Simulation summary

LiCoPO₄ (lithium cobalt phosphate) (Pnma) (+1.5% uniaxial strain along [010]) was studied in GGA-PBE, where its largest on-site spin moment equals 2.486 μ_B, its strain energy per atom equals 0.687 meV/atom and its axial stress under uniaxial loading (tensile positive) equals 1.504 GPa. Experiment gives unstrained LiCoPO4 (olivine, orthorhombic, Pnma) an ordered moment of 3.54 μB (single crystal, for Co, 2 K, single-crystal neutron diffraction).
Within GGA-PBE, YAgOS (R3m) is found to have a me* of 0.27 m₀.
Within HSE06@PBE, sphalerite-type cadmium telluride is found to have a theoretical Eg^dir of 1.428 eV. Experiment gives it a band gap of 1.4 eV (zincblende).
Within PBE+D3(BJ), BiAsSeTe₂ (R3m) is found to have a single-crystal elastic constant C44 of 34.54 GPa.
Within revPBE+D3(BJ), InBiSe₂ (R3̄m) is found to have a V/N of 27 A^3/atom.
Within PET-MAD-S 1.6 (machine-learned potential), Al2SbAs (P-4m2) is found to have a lowest optical-branch frequency at the BZ center (negative for an imaginary mode) of 83.62 cm⁻¹.
AlB₄N₃As₂ (Cm) (at 2 GPa) was studied in r²SCAN, where its theoretical Eg^dir equals 1.450 eV.
Ta₃TiC₄ (Pmmm) was studied in LDA, where its V/N equals 11 A^3/atom.
Pb₂NiN₂ (I4/mmm) was studied in GGA-PBEsol, where its a-axis lattice constant equals 3.787 Å, its lattice constant c equals 11.67 Å, its crystal density equals 9.944 g cm⁻³ and its ⟨dNN⟩ equals 2.007 Å.
half-Heusler TiCoAs (+1.5% shear strain between [001] and [110]) was studied in r²SCAN, where its theoretical electronic band gap equals 1.4 eV.
Within PET-MAD-S 1.6 (machine-learned potential), SnGe2C3 (Imm2) is found to have a Debye characteristic temperature from elastic data of 622.2 K.
CuCl₂ (cupric chloride) (P4/mmm) was studied in GFN1-xTB (tight binding), where its V/N equals 23 A^3/atom. Measurements on CuCl2 (C2/m) find a volume of 21.92 Å³/atom (diffraction).